Experimentally, Cs2TeCl6 (Fm-3m) has an optical gap of 3.15 eV (powder, 300 K, UV-vis absorption). According to PBEsol, vacancy-ordered double perovskite cesium tellurium chloride (Fm-3m) has a calculated band gap of 2.71 eV. At the r²SCAN level, Fe3CoB2 (Fmm2) shows a net spin moment of 1.31 μB per atom. At the PBE level, the RhCo(11-20) surface (R-3m) (5.3 Å film) shows a net spin moment of 1.47 μB per atom. At the LDA level, a sheet of TaSTe (R3m) (2 layers) shows a density of states N(E) averaged over approximately E_F ± 0.2 eV of 0.955 states/eV per atom. Measurements on undoped PbSe (Fm-3m) find a band gap of 0.27 eV (powder, diffuse reflectance). At the mBJ level, Ag substituting for Pb in rock-salt PbSe (Fm-3m) (25% Ag) shows a calculated maximum bandgap in the neighbourhood of the Fermi energy of 0.606 eV and a calculated E_gap (HOMO-LUMO) of 0.000 eV. At the B3LYP level, the neutral Vac(O) defect (site 2 of 4) in Mg4HfTiO8 (P2221) (28-atom cell) shows a calculated maximum bandgap in the neighbourhood of the Fermi energy of 3.142 eV and a calculated E_gap (HOMO-LUMO) of 2.085 eV. According to PBEsol, the neutral Cd(Cr) defect in cadmium chromium selenide spinel (28-atom cell) has a total magnetic moment per cell of 20 μ_B and a maximum site-projected spin moment of 2.937 μ_B. At the SCAN level, GaAlNP (P3m1) (remark: doubtful: it includes the strain energy of another functional's geometry) shows a formation energy from the elements of -0.61 eV atom⁻¹. According to PBE, the neutral Vac(O) defect (site 3 of 3) in thortveitite (scandium disilicate) (C2/m) (33-atom cell) has a largest host-atom relaxation distance of 0.216 Å. At the LDA level, a sheet of SnGeBi4Te8 (C2/m) (2 layers) (remark: doubtful) shows a hole effective mass m_h* harmonically averaged over directions of 0.387 m_e. At the r2SCAN+rVV10 level, a sheet of GeBi2Te4 (R3m) (1 layer) (remark: doubtful) shows a VBM depth below vacuum of 4.77 eV. In experiments on bulk OsP2 (C18, Pnnm), the band gap is 1.2 eV. At the HSE06 level, the marcasite-type osmium diphosphide(010) surface (5.9 Å film) shows a calculated band gap of 0.93 eV. At the RPBE level, Al2TaNbO8 (Cm) shows a hole effective mass m_h* harmonically averaged over directions of 2.901 m_e. At the SevenNet-0 (machine-learned potential) level, Pb2Sn4Se3Te3 (P2/m) shows a lowest ω_opt(Γ) (< 0 if imaginary) of -37.71 cm^-1. According to PBEsol+D3, a sheet of brucite MgH2O2 (P-3m1) (3 layers) has a hole effective mass m_h* harmonically averaged over directions of 0.957 m_e. At the HSE06 level, a sheet of VCrBr3Cl3 shows a net spin moment of 0.62 μB per atom. According to PBEsol, Sc3GaIn2N6 (Pm) has a mass per unit volume of 6.323 g/cm^3, a ⟨d_NN⟩ of 2.203 Å, a unit cell dimension a of 5.472 Å, a unit cell dimension b of 3.186 Å, a length of lattice vector c of 7.810 Å and a lattice angle β of the conventional cell of 91.01 °. According to LDA, the (110) surface of CoCuAl (F-43m) (3.9 Å film) has a density of states N(E) averaged over approximately E_F ± 0.2 eV of 0.984 states/eV per atom, an electron spin polarization in an energy window around E_F of -46.40 % and a maximum site-projected spin moment of 0.585 μ_B. According to PBE, the inverse Heusler Mn2CoSi(110) surface (F-43m) (4.0 Å film) has a surface formation energy of 2.29 J m⁻². At the PBE level, the LiBeAs(100) surface (P4/nmm) (9.4 Å film) shows a surface formation energy of 0.59 J m⁻². According to PBEsol, the Ga(Ge) defect (site 2 of 3) in Ge3Si3N8 (Pm) (1 in 6) (remark: doubtful) has a total magnetic moment per cell of 0.006 μ_B and a maximum site-projected spin moment of 0.001 μ_B. In the lab, bulk CdZnSe2 (alloy, F-43m) shows a band gap of 2.1 eV (experimental value quoted from Adachi's 2009 compilation). At the HSE06@PBE level, the (11-20) surface of CdZnSe2 (R3m) (6.1 Å film) shows a calculated lowest direct band-gap energy E_dir of 2.612 eV. Experimentally, Sr3CrN3 (P63/m) has a = 7.724, c = 5.249 Å (single crystal, single-crystal X-ray diffraction). At the PBE level, Sr3CrN3 (P63/m) shows a unit cell dimension a of 7.822 Å, a length of lattice vector c of 5.243 Å, a mass per unit volume of 4.267 g/cm^3, a ⟨d_NN⟩ of 2.133 Å and a separation of the closest pair of atoms of 1.726 Å. According to r2SCAN+rVV10, the C(N) defect (next to 4 Al) in InAlN2 (P3m1) (25% C) (remark: doubtful: the moment doesn't fit the electron count, so bands are partly filled on this k-mesh) has a total magnetic moment per cell of 0.792 μ_B and a maximum site-projected spin moment of 0.361 μ_B.